First-principles data

ordered ZnSe0.5Te0.5 in P3m1, -2.4% uniaxial strain along [0001] by DFT-PBE → average volume per atom 26.2 Å³ per atom
chernovite (yttrium orthoarsenate) by DFT (LDA) → average volume per atom 12.6 Å³ per atom [experimental value: volume = 12.40 Å³/atom (diffraction)]
ordered Cd0.5Hg0.5Te in P3m1, P3m1 order with 38% unlike pairs by Stillinger-Weber (force field) → average volume per atom 33.8 Å³ per atom
ZrPd5 in F-43m by DFT-PBE → average volume per atom 16.6 Å³ per atom
Si5Ge2Sn3 in R3m, at 6 GPa by GFN1-xTB (tight binding) → average volume per atom 23.6 Å³ per atom
Sr2TiSnO6 in Pmm2, at 2.5 GPa by r²SCAN+D3(BJ)-ATM → average volume per atom 12.4 Å³ per atom
Ag3Cu2NiSn2 in Amm2, -1.5% biaxial strain in the (010) plane by DFT-PBEsol → average volume per atom 15.7 Å³ per atom
Ge7Se6Te in C2/m, at 4.5 GPa by MACE-MPA-0 (machine-learned potential) → average volume per atom 21.8 Å³ per atom